First-principles data

- ThFe2 (space group Fd-3m), at 12 GPa: DFT (PBEsol) volume 15 Å³ per atom; vs measured: ThFe2 (I4/mmm) at ambient pressure: volume = 26.69 Å³/atom (diffraction)
- monoclinic ordered Co₂Si₀.₇₅Ge₀.₂₅ (space group Pm): DFT (PBE) volume 11 Å³ per atom